Compound; Space group; System; Method; Formation energy from the elements [eV per atom]; expt.
BaSr2Cl6; Immm; -; r2SCAN+rVV10; -2.9; -
YbMg2; P63/mmc; -; r²SCAN; -0.1; formation enthalpy -41 kJ/mol (by high-temperature drop calorimetry)
LiMnVO4; Cmcm; -; GGA-PBE; -2.1; -
BaTiS3; C2221; -; r²SCAN; -2.0; -
Sr2Fe2O5; Cmmm; -; r2SCAN+U; -2.4; Sr2Fe2O5 (Ima2): formation enthalpy -509.6 kcal/mol (298 K)
CsAgCl3; I4/mmm; -; r2SCANh; -1.3; -
LuPtAs; F-43m; -; r²SCAN; -1.2; -
P2S8; C2/c; -; r2SCAN+D4; -0.1; -
TiCuAl; Cmcm; no spin; r²SCAN; -0.3; -
BaLaAlTiO6; R3m; -; r²SCAN; -3.5; -
YScH4Cl2; Pm; -; r2SCAN+rVV10; -1.3; -
SmPd5Si; P4/mmm; -; GGA-PBE; -0.8; -